Computed values

At the r²SCAN level, hexagonal TaO₂Br (P6/mmm, no. 191) shows a static relative permittivity of 20.8.
At the HSE06 level, tetragonal Ag₂Zn₂ThSiO₄(AsO₄)₂ (I4₁/acd, no. 142) shows a calculated lowest direct bandgap of 3.36 eV.
According to r²SCAN, trigonal Ni₁₁GaGe₆O₂₄ (101̄0) (P3̄m1, no. 164) has an E_surf of 1.34 J m⁻².
According to r²SCAN, monoclinic Sn₂₃O₄₄ (P2/m, no. 10) has a calculated E_g of 0.00 eV.
At the r2SCAN+D3 level, rhombohedral LiBe₃NOF₈ (011̄2) (R3, no. 146) (remark: perhaps lowered by a distortion) shows an E_surf of 0.35 J m⁻².
At the r²SCAN level, cubic ZnB₄Se₃ (P4̄3m, no. 215) shows a net magnetic moment μ of 0.00 Bohr magnetons per atom.
According to r2SCAN+rVV10, orthorhombic Tl₂GeTe₄ (101) (Pnma, no. 62) has an E_surf of 0.29 J m⁻².
According to an independent-particle absorption spectrum (r2SCAN, shifted to HSE06's gap), rhombohedral RbSc₂TaO₆ (R3̄, no. 148) (gap: HSE06, wavelength: 589, thickness: 500) has a calculated blueshift of the optical absorption onset from the electronic band gap of 0.18 eV, an index of refraction n for 589 nm light of 1.80 and a birefringence at 589 nm of 0.176.
At the HSE06 level, tolbachite (CuCl₂) (C2/m, no. 12) shows a calculated E_g of 2.92 eV.
According to HSE06, orthorhombic BiSeBr (Pnma, no. 62) has a calculated E_g of 2.25 eV. When it is measured, the optical gap is 1.5 eV (light polarised E parallel to c).
At the r²SCAN level, the (0001) surface of Sc4Zr2Tc3Al3 (P-3m1) shows an E_surf of 1.77 J m⁻².
At the PBEsol level, cubic Ti₂RuRh (211) (Fm3̄m, no. 225) shows an E_surf of 2.48 J m⁻².
At the r2SCAN+rVV10 level, alpha-PbO2-type SnO₂ (Pbcn, no. 60) shows a bulk modulus K of 204 GPa. Experiment gives SnO2 (Pbcn) a bulk modulus of 199 GPa (powder, X-ray diffraction in a diamond anvil cell).
At the perturbation theory (r2SCAN) level, half-Heusler YNiBi (temperature: 300, bands: hse06, carriers: holes, doping: 19) shows an electronic dielectric constant supplied to AMSET of 19.6.
According to G0W0 from r2SCAN, rhombohedral Sn₂GeAs₂ (R3̄m, no. 166) has a hot-electron lifetime at 2 eV (G0W0) of 12.6 fs, a G0W0 electron inelastic mean free path at 2 eV of 18.5 nm, a G0W0 electron inelastic mean free path at 5 eV of 3.3 nm, a G0W0 quasiparticle lifetime of holes 2 eV below the Fermi level of 11.1 fs and a G0W0 hole inelastic mean free path at 2 eV of 9.9 nm.
At the r2SCAN+rVV10 level, orthorhombic Ga₂Te₅ (Cmc2₁, no. 36) shows a shear modulus μ of 13 GPa and an elastic modulus of 31 GPa.